Q: What does PBEsol give for Ag6Si (P4/mmm)?
A: The ΔHf is 0.08 eV/atom.

Task: estimate the MN12-SX result for Be₂Zn₃S₅ (R3m).
Answer: calculated lowest direct band-gap energy E_dir 3.886 eV and mh* (harmonic average over directions) 0.520 m₀

Task: estimate the r2SCAN result for BaYCu₂Ga₂ (P3̄m1) (+2.4% uniaxial strain along [1-100]).
Answer: average strain perpendicular to the loading direction -0.723 %

Q: What does MGGAC give for RhNi₂Cu₅ (C2/m)?
A: The DOS near EF (about ±0.2 eV) is 0.930 states/eV per atom.

Task: estimate the PBEsol+DMFT result for Fe₄CoSn₄ (I4/m).
Answer: largest local d moment surviving at long times in the paramagnet 1.611 μB, maximum instantaneous local moment of a d shell 2.247 μB and mass enhancement m*/m 3.288

Task: estimate the PBEsol result for MgZn₃Se₄ (P4̄m2) (on the lattice of CdZn3Se4).
Answer: arithmetic mean of the Voigt and Reuss shear moduli 23.94 GPa, Young's modulus (Voigt–Reuss–Hill average) 62.74 GPa, elastic modulus C11 95.61 GPa, elastic modulus C12 25.36 GPa and elastic modulus C13 44.67 GPa

Q: What does r2SCAN give for Hf₆Al₂O (P3̄m1)?
A: The DOS near EF (about ±0.2 eV) is 0.784 states/eV per atom.

Task: estimate the PBEsol result for PdIn (Pnma).
Answer: R(589 nm) 53.18 %, refractive index at 589 nm 2.006, extinction coefficient k at 589 nm 2.847, refractive index at 193 nm 1.371 and extinction coefficient k at 193 nm 1.927

Task: estimate the PBEsol result for RbKGeF₆ (P312).
Answer: ΔHf -2.76 eV/atom

Q: What does rSCAN give for B1 yttrium(III) nitride (-1.6% biaxial strain in the (110) plane)?
A: The calculated lowest direct band-gap energy E_dir is 0.823 eV.
As measured, unstrained YN (Fm-3m) has a smallest direct gap of 1.45 eV (powder, optical absorption edge).

Q: What does SevenNet-0 (machine-learned potential) give for TiNbAlC (P6̄m2)?
A: The ΔHf is -0.67 eV/atom.

Q: What does r2SCAN+rVV10 give for PdGeS₂Se (C2/m)?
A: The average electron effective mass is 0.40 m₀.

Task: estimate the r2SCAN+D3(BJ) result for ZrSnS2Se2 (Cm).
Answer: ΔHf -1.06 eV/atom

Task: estimate the HSE06 result for Pb₃GeO (Pm3̄m) (remark: doubtful: it includes the strain energy of another functional's geometry).
Answer: ΔHf -0.10 eV/atom

Q: What does mBEEF give for PS₂ (C2/m)?
A: The calculated band gap is 1.12 eV.

Q: What does r2SCAN+D3(BJ) give for C2H6Cu (P21/c)?
A: The theoretical density is 2.322 g/cm3, the mean nearest-neighbour (NN) spacing is 1.189 angstrom, the lattice parameter along the a axis is 3.751 angstrom, the b-axis length is 5.967 angstrom, the c is 6.391 angstrom and the lattice angle β of the conventional cell is 110.6 deg.

Q: What does PBEsol give for Na₂SrO₂ (P3̄m1)?
A: The bulk modulus B0 is 66 GPa.

Q: What does BEEF-vdW give for Ag3VSe4 (Imm2)?
A: The DOS near EF (about ±0.4 eV) is 0.304 states/eV per atom, the spin polarization ratio near the Fermi energy is -6.00 % and the highest spin magnetic moment among all atomic sites is 0.603 μB.

Task: estimate the PBEsol result for NbMoW5 (Cm) (-1.5% biaxial strain in the (001) plane) (remark: doubtful: it relaxed to a cell whose proportions differ from the given one's by over 8%).
Answer: volume 15.6 A^3/atom

Q: What does PBEsol give for CuSn₆Sb₂ (P6̄2m)?
A: The ΔHf is 0.04 eV/atom.

Q: What does r2SCAN give for MnFePdNi₅ (Amm2)?
A: The DOS near EF (about ±0.2 eV) is 0.463 states/eV per atom, the spin polarization ratio near the Fermi energy is -42.73 %, the arithmetic mean of the Voigt and Reuss shear moduli is 94.16 GPa, the Young's modulus (Voigt–Reuss–Hill average) is 242.7 GPa, the highest spin magnetic moment among all atomic sites is 3.750 μB and the VRH Poisson's ratio is 0.289.

Task: estimate the MACE-MPA-0 (machine-learned potential) result for Ru₂CuNiAl₄ (P4mm).
Answer: ΔHf -0.58 eV/atom

Task: estimate the PBEsol result for La₂Ni₄CuSi₃ (P4̄m2) (-1.5% biaxial strain in the (110) plane).
Answer: R(589 nm) 53.33 %, refractive index at 589 nm 2.551, extinction coefficient k at 589 nm 3.042, refractive index at 193 nm 1.629 and extinction coefficient k at 193 nm 1.886

Q: What does MACE-MPA-0 (machine-learned potential) give for Sc₄Sb₂AsP (P3̄m1)?
A: The elastic modulus C44 is 70.03 GPa, the VRH Poisson's ratio is 0.238, the longitudinal acoustic velocity (polycrystalline average) is 5.285 km/s, the shear sound speed (polycrystalline) is 3.100 km/s and the Debye temperature derived from elastic moduli is 363.2 K.

Task: estimate the rev-vdW-DF2 result for Pt₄In₃Ga (I4/mmm) (remark: doubtful: it includes the strain energy of another functional's geometry).
Answer: ΔHf -0.31 eV/atom

Task: estimate the AM05 result for Pd₃In₂ (Fddd) (remark: doubtful: it includes the strain energy of another functional's geometry).
Answer: ΔHf -0.32 eV/atom

Task: estimate the MACE-MPA-0 (machine-learned potential) result for RuNi3Cu3 (I4mm).
Answer: ΔHf 0.12 eV/atom

Q: What does PBEsol give for TiCoCu4 (F-43m)?
A: The volume is 12.0 A^3/atom.

Task: estimate the r2SCAN result for MnFe₄Al₃ (P4/mmm) (remark: doubtful: it relaxed to a cell whose proportions differ from the given one's by over 8%).
Answer: magnetic moment 1.50 μ_B/atom

Task: estimate the HSE06+D3 result for C₄H₁₂CuN₂O₄ (P2₁/c) (at 1 GPa).
Answer: magnetic moment 0.04 μ_B/atom

Task: estimate the MACE-MPA-0 (machine-learned potential) result for Ba₂Mo₂CO₅ (P4/mmm).
Answer: arithmetic mean of the Voigt and Reuss shear moduli 59.45 GPa, Young's modulus (Voigt–Reuss–Hill average) 155.1 GPa, elastic modulus C11 194.3 GPa, elastic modulus C12 109.4 GPa, elastic modulus C13 91.95 GPa and elastic modulus C33 215.0 GPa

Q: What does optB86b-vdW give for Ca₃Nb₂TiO₉ (P3̄m1) (remark: doubtful: it includes the strain energy of another functional's geometry)?
A: The ΔHf is -3.14 eV/atom.